First-principles data

crystal  space group  system  functional  V/N [Å^3/atom]  experiment
Ag2Sn3  P-3m1  -  HSEsol  23.7  -
Cd2HgSnS4  Pmm2  -  DFT (PBEsol)  26.8  -
half-Heusler NbRuSb  F-43m  -2.4% biaxial strain in the (001) plane  MACE-MPA-0 (machine-learned potential)  19.2  -
CaC2-type YC2  -  +1% biaxial strain in the (001) plane  rev-vdW-DF2  14.1  unstrained YC2 (I4/mmm): volume = 13.95 Å³/atom (diffraction)
orthorhombic ordered Sn0.125Si0.875  Pmm2, #25  -  PET-OMat-S (machine-learned potential)  22.0  -
tetragonal Ba3Ti2S7  I4/mmm, #139  -  DFT (PBEsol)  23.3  -
tetragonal BaYLi2  P4/mmm, #123  -  r2SCAN+SOC  33.2  -
orthorhombic CoPtB2  Amm2, #38  -  r2SCAN meta-GGA  9.2  -
Ga4Al3NP6  R3m  -  HISS  18.7  -
monoclinic ordered AlSe0.5S0.5  P2/m, #10  -  r2SCAN+D3(BJ)  23.4  -
hexagonal VPtGa  P-62m, #189  -  HSE06 hybrid DFT  15.2  -
hexagonal LuNbN2  P6_3/mmc, #194  -  r2SCAN meta-GGA  11.6  -